Simulation summary

compound  symmetry  case  method  calculated energy gap [eV]  experiment
barium palladium oxide (Ba<sub>3</sub>PdO<sub>4</sub>)  Pmmm  -  hybrid DFT (HSE06)  1.70  -
Li<sub>2</sub>Cd<sub>5</sub>SiTe<sub>8</sub>  I-4m2  -  hybrid DFT (HSE06)  0.84  -
sodium magnesium silver antimonide (NaMg<sub>4</sub>Ag<sub>3</sub>Sb<sub>4</sub>)  P-43m  -  hybrid DFT (HSE06)  0.15  -
RuWO4  P21212  -  r2SCAN+U  0.97  -
ceria (CeO<sub>2</sub>)  -  non-spin-polarized  HSE06+D3  3.72  CeO2 (fluorite, Fm-3m): band gap = 3.2 eV (single crystal, UV-visible absorption)
CoAl<sub>5</sub>(BO<sub>3</sub>)<sub>6</sub>  P-3  -  an optimally tuned hybrid  5.96  -
rubidium tin phosphide (Rb<sub>5</sub>SnP<sub>3</sub>)  P2<sub>1</sub>/c  -  hybrid DFT (HSE06)  1.54  -
yttrium indium sulfide (YIn<sub>2</sub>S<sub>4</sub>)  Imma  -  r2SCAN+rVV10  0.00  -